Simulation summary

With HSE, we obtain for orthorhombic GdFeO3 a computed direct gap E_g^dir of 3.65 eV. When it is measured, the band gap is 2.21 eV (powder, UV-vis absorption).

With r²SCAN, we obtain for Ag2Ga3Al4 (space group C2/m) an intraband plasma frequency of 8.10 eV, an RMS Fermi velocity of 11.3 ×10⁵ m/s, an electrical resistivity times electron MFP of 9.09 ×10⁻¹⁶ Ω m², a min. plasma freq. of 7.41 eV, a ħω_p (max) of 8.54 eV and a figure of merit ρλ along the optimal transport axis of 8.45 ×10⁻¹⁶ Ω m².

Calculations on Ti2Rh5Ge (space group Pbam) with r²SCAN yield a Ti 3d contribution to N(E_F) in states per eV per Ti atom of 0.20, a Rh 4d contribution to N(E_F) in states per eV per Rh atom of 0.53, a Ge 4s contribution to N(E_F) in states per eV per Ge atom of 0.017 and a Ge 4p contribution to N(E_F) in states per eV per Ge atom of 0.099.

Calculations on V2MoPt (space group P4/mmm) with r²SCAN yield a reflectivity (450 nm) of 57 %, a reflectivity (550 nm) of 63 %, a reflectivity (633 nm) of 66 % and a reflectivity (650 nm) of 66 %.